{"compound": "K₄CdAs₂", "space_group": "R3̄m", "method": "r2SCAN+rVV10", "atomic volume [Å³/atom]": 37.6, "observed": "volume = 38.42 Å³/atom (diffraction)"}
{"compound": "cubic InN", "system": "(001)-plane biaxial strain: -1.2%", "method": "PET-OMAD-S+D3(BJ) (machine-learned potential)", "atomic volume [Å³/atom]": 15.1, "observed": "unstrained InN (P63mc): volume = 15.39 Å³/atom (diffraction)"}
{"compound": "CaF2-type CoSi₂", "system": "(001)-plane biaxial strain: +2%", "method": "r2SCAN", "atomic volume [Å³/atom]": 12.7, "observed": "unstrained CoSi2 (Fm-3m): volume = 12.87 Å³/atom (diffraction)"}
{"compound": "Hf₂CO", "space_group": "P4/nmm", "method": "r2SCAN", "atomic volume [Å³/atom]": 12.1}